Calculated properties

Calculations on BaRh2Sb2 (I4/mmm) with HISS yield a computed Eg of 0.00 eV.

Calculations on Nb6CN2 (P312) with HSE12 yield a computed Eg of 0.00 eV.

With DFT (LDA), we obtain for BaGaBO3F2 (P63/m) (using the BaAlBO3F2 cell parameters) a computed Eg of 5.30 eV.

With DFT-PBEsol, we obtain for CaO2 (C2/c) a computed Eg of 2.98 eV.

With DFT-r2SCAN, we obtain for Ag3Cu2In (P-6m2) a computed Eg of 0.00 eV.

Experiment gives unstrained MgSiAs2 (I-42d) a band gap of 1.83 eV. Calculations on chalcopyrite MgSiAs2 (I-42d) (-3% biaxial strain in the (110) plane, other dimensions held) with sX-LDA yield a computed Eg of 1.33 eV.

Calculations on HfPdCuGa2 (I-4m2) (on the lattice of HfPdCuSi2) with DFT-PBEsol yield a computed Eg of 0.00 eV.

Calculations on FeCoNi2 (P4/mmm) (biaxially strained by +2% in the (001) plane) with PBEsol+DMFT yield a computed Eg of 0.00 eV.